First-principles data

Formula; Symmetry; System; Method; Remark; Result; measured
Na2Hf2O5; C2/m; +0.75% [100] uniaxial strain; HSE06+BSE; -; "binding energy of the first direct exciton 0.708 eV; first bright exciton energy E_X 4.343 eV; RI at 589 nm (incl. excitons) 1.829"; -
Ti3VC2Sb2; P3m1; -; PET-OMAD-S (machine-learned potential); without LO-TO splitting; highest phonon wavenumber at q = 0 (without LO–TO splitting) 606 cm^-1; -
Mg2CdZn2S5; I-4m2; biaxial ε_∥ = -1.5%, (001) plane; DFT (PBEsol); -; "E_strained − E_unstrained 2.044 meV/atom; average in-plane stress (σ_xx + σ_yy)/2 (tensile > 0) -1.028 GPa"; -
BaPtNiAs2; I-4m2; -; HSE06 hybrid DFT; -; calculated E_g 0.00 eV; -
GaAlO3; R3m; at a pressure of 1 GPa; r²SCAN+D3(BJ); without LO-TO splitting; highest phonon wavenumber at q = 0 (without LO–TO splitting) 792 cm^-1; -
CdZn5S3Se3; P3m1; -; DFT (PBEsol); without LO-TO splitting; highest phonon wavenumber at q = 0 (without LO–TO splitting) 333 cm^-1; -
In5PSb4; R3m; -; MACE-MPA-0 (machine-learned potential); -; "stiffness matrix element C44 15.08 GPa; ν_H 0.320; Vickers hardness (empirical model) 2.687 GPa; isotropic aggregate V_P 3.554 km/s; shear sound speed (polycrystalline) 1.827 km/s; Debye temperature Θ_D from the average sound velocity 188.0 K"; -
InGaN2; P3m1; at a pressure of 3 GPa; vdW-DF-C09; -; calculated E_g 0.32 eV; In0.5Ga0.5N (alloy, wurtzite, P63mc): band gap 1.75 eV (film, 295 K, optical absorption)
Cu2CdSiS3Se; Cm; -; B3LYP; -; calculated minimum direct energy gap 2.402 eV; -
Ta4RuCo; I422; -; r2SCAN meta-GGA; without LO-TO splitting; highest phonon wavenumber at q = 0 (without LO–TO splitting) 308 cm^-1; -
NdNi4Ag; F-43m; -; DFT (PBEsol); -; "G_H 67.59 GPa; Young's modulus (Voigt–Reuss–Hill average) 176.1 GPa; stiffness matrix element C11 221.9 GPa; stiffness matrix element C12 112.3 GPa; stiffness matrix element C44 77.74 GPa; maximum local spin moment 2.963 μB"; -
Y2WN4; Fddd; -; r2SCAN meta-GGA; -; electron band mass 0.37 m_0; -
Co2Ni4In2BC; I4/mmm; constrained to the Ir2Ni4In2BC lattice; SOGGA11; -; net magnetic moment μ 0.19 μB per atom; -
Ba2AlTaO6; P4/mmm; -; DFT (PBEsol); -; bulk modulus B_0 172 GPa; -
Rb2CaMgAs2; P-4m2; -; r2SCAN meta-GGA; -; "lowest zone-center optical phonon frequency (negative if imaginary) 62.40 cm^-1; one-third of the trace of the high-frequency dielectric tensor 5.656; n_∞ (orientational average) 2.378"; -
Y6InGa2P3; C2/m; -; DFT (PBEsol); -; "ρ_calc 5.077 g/cm3; mean nearest-neighbour distance 2.807 Å; lattice parameter a 6.700 Å; b-axis lattice constant 11.58 Å; cell length c 7.750 Å; β (conventional cell) 106.7 deg"; -
In2Ga3P3As2; R3m; biaxial ε_∥ = +0.5%, (11-20) plane; HSE06 hybrid DFT; -; "calculated minimum direct energy gap 0.871 eV; E_strained − E_unstrained 0.570 meV/atom; average in-plane stress (σ_xx + σ_yy)/2 (tensile > 0) 0.773 GPa"; -
Ga4AlSb4As; I-4m2; -; MACE-MPA-0 (machine-learned potential); -; "G_H 26.27 GPa; Young's modulus (Voigt–Reuss–Hill average) 67.26 GPa; stiffness matrix element C11 92.05 GPa; stiffness matrix element C12 20.36 GPa; stiffness matrix element C13 40.40 GPa; stiffness matrix element C33 72.44 GPa"; -
CuPd3; I4/mmm; -; r2SCAN meta-GGA; without LO-TO splitting; highest phonon wavenumber at q = 0 (without LO–TO splitting) 225 cm^-1; -
CaZn3Al4; P4/mmm; -; vdW-DF3-opt1; -; calculated E_g 0.00 eV; -
MgAgInGa; Cm; -; DFT (PBEsol); -; "density of states N(E) averaged over approximately E_F ± 0.2 eV 0.274 states/eV per atom; Fermi-surface average of v_F 9.901 10⁵ m/s; G_H 19.63 GPa; Young's modulus (Voigt–Reuss–Hill average) 53.01 GPa; free-carrier plasma energy averaged over all directions 6.210 eV; ρ_0λ averaged over transport directions 13.67 10⁻¹⁶ Ω m²"; -
Cd3STe2; Imm2; -3% biaxial strain in the (001) plane; PET-OMAD-S+D3(BJ) (machine-learned potential); -; lowest zone-center optical phonon frequency (negative if imaginary) 26.28 cm^-1; -
GaAl2Ge; R3m; -; DFT (PBEsol); -; E_form 0.08 eV per atom; -
Mg3AsCl3; Pm-3m; -; N12; -; bulk modulus B_0 53 GPa; -